PBEsol gives La₂CrAlO₆ in P4/mmm (on the lattice of Ac2CrAlO6) a GH of 107.1 GPa, an E_Hill of 263.6 GPa, an elastic modulus C11 of 306.8 GPa, an elastic modulus C12 of 96.79 GPa, an elastic modulus C13 of 85.85 GPa and an elastic modulus C33 of 317.6 GPa.

PBEsol gives TiLi in P4/nmm a formation energy from the elements of 0.1 eV/atom.

mTASK predicts that SrCa₃Po₄ in Pm3̄m (+1.5% biaxial strain in the (110) plane) has an effective mass of electrons of 0.38 mₑ.

SevenNet-0 (machine-learned potential) predicts that Ti₂TaNi in Ama2 has a GH of 33.59 GPa, an E_Hill of 93.99 GPa, a VRH Poisson's ratio of 0.399, a longitudinal sound velocity vl (polycrystalline) of 4.717 km s⁻¹, a polycrystalline transverse sound velocity of 1.933 km s⁻¹ and a Debye temperature from elastic constants of 261.3 K.

PBEsol gives Co₂RuPd in P2₁/m an average DOS within approximately ±0.2 eV of the Fermi level of 1.140 states/eV per atom, a degree of spin polarisation around EF of -29.65 % and a largest local magnetic moment (spin contribution) of 1.788 μ_B.

HSE06+D3(BJ) gives SrRuAs in P4/nmm a calculated E_gap of 0.0 eV.

r2SCAN gives V₂SiGe in Pmmm a volumetric mass density of 6.246 g/cc, an average nearest-neighbor distance ⟨dNN⟩ of 2.497 Å, a lattice parameter a of 3.310 Å, a b-axis length of 3.738 Å, a cell parameter along the c axis of 4.353 Å and a mean V-site bond distance (CN = 12) of 2.700 Å.

N12-SX predicts that Ag₂Al₂S₃Te in C2 has a calculated lowest direct band-gap energy E_dir of 2.708 eV.

PBEsol predicts that WIr₃ in Pm3̄m has a volume per atom of 14 A^3/atom. Measurements on WIr3 (P63/mmc) find a volume of 14.35 Å³/atom (diffraction).

GAM predicts that TiSi₃NbC₅ in P3m1 (-1% uniaxial strain along [0001]) has a volume per atom of 12 A^3/atom.

HLE16 gives C₁₃H₁₀N₄O₅ in C2 (remark: doubtful) a hole eff. mass (directional harmonic avg.) of 5.604 mₑ.

MACE-MPA-0 (machine-learned potential) predicts that Ag4SiGeS6 in P1 (-1% uniaxial strain along [100]) has a strain energy of 0.274 meV atom⁻¹ and a uniaxial stress (+ tensile, − compressive) of -0.392 GPa.